DFT results

As measured, LiYF4 (I41/a) has a bulk modulus of 81 GPa (Voigt average of ultrasonic elastic constants). When scheelite LiYF4 is calculated with r2SCAN meta-GGA, the bulk modulus B is 87 GPa.

When TaV3O8 in C2 (transition: Curie) is calculated with HSE06 fit to orders, the mean-field TC from exchange constants fitted to HSE06 energies of magnetic configurations is 111 K, the Curie–Weiss temperature ΘCW from a spin-model fit to HSE06 energies of magnetic orders is 100 K, the magnon band width W_mag (HSE06 fit to spin configurations) is 70 meV and the HSE06 spin wave stiffness coefficient from exchange constants fitted to spin configurations is 80 meV Å².

When triclinic La2WO5 in P-1, no. 2 is calculated with r2SCAN meta-GGA, the cell volume per atom is 15.5 Å3/atom.

We ran r2SCAN meta-GGA on a (10-10)-oriented surface of hexagonal LiSi2N3 in P61, no. 169 and found that its γ_surf is 2.26 J m⁻².

We ran PBEsol against the same mixture relaxed again on monoclinic HfMnZn2 in P21/m, no. 11 (compare: mixture) and found that its E(compound) − E(competing-phase mixture) in PBEsol is -33 meV per atom.

We ran r2SCAN meta-GGA on tetragonal Li2Mn4GaGe in P4/mmm, no. 123 and found that its site magnetic moment (max.) is 3.83 μ_B, its saturation magnetization is 0.00 T, its magnitude of the spin polarisation of the Fermi-level density of states is 0.00 % and its energy of the lowest non-ferromagnetic order relative to the ferromagnetic state is -122 meV per magnetic atom.

When Mn2TiAl in Fm-3m is calculated with r2SCAN meta-GGA, the E_f is -0.30 eV per atom.

We ran r2SCAN meta-GGA on monoclinic Mg2Cr5C3 in P21/m, no. 11 and found that its magnetic moment per atom is 0.00 μ_B/atom.